formula; symmetry; case; functional; calculated band gap [eV]; experiment
ordered InP0.5Sb0.5; R3m, rhombohedral; shear strain of +3% between the [1-100] and [11-20] directions; PBEsol; 0.00; -
Na2CoSnO4; C2/m; +2% biaxial strain in the (001) plane; r2SCAN+rVV10; 1.13; -
InN3ScY; I4mm, tetragonal; under biaxial strain of -3% in the (100) plane; HSE06; 1.55; -
Cd2Te3Zn; Cmc2_1, orthorhombic; biaxially strained by +2% in the (010) plane, cell otherwise fixed; PBE; 0.60; -
β-NaFeO2-type InLiS2; -; shear strain of +2.25% between the [100] and [010] directions; HSE06@PBE; 3.09; unstrained InLiS2 (orthorhombic wurtzite-type (beta-NaFeO2 type), Pna21): band gap = 3.57 eV (single crystal, 300 K, optical absorption edge)
O2Si; I4_1/amd, tetragonal; -; PBE; 5.65; O2Si (phase not stated): band gap = 9.0 eV (300 K)
BaI2; R-3m; -; PBE0; 5.06; -
InGa5As6; P3m1; -2% uniaxial strain along [0001]; PBEsol0; 1.55; -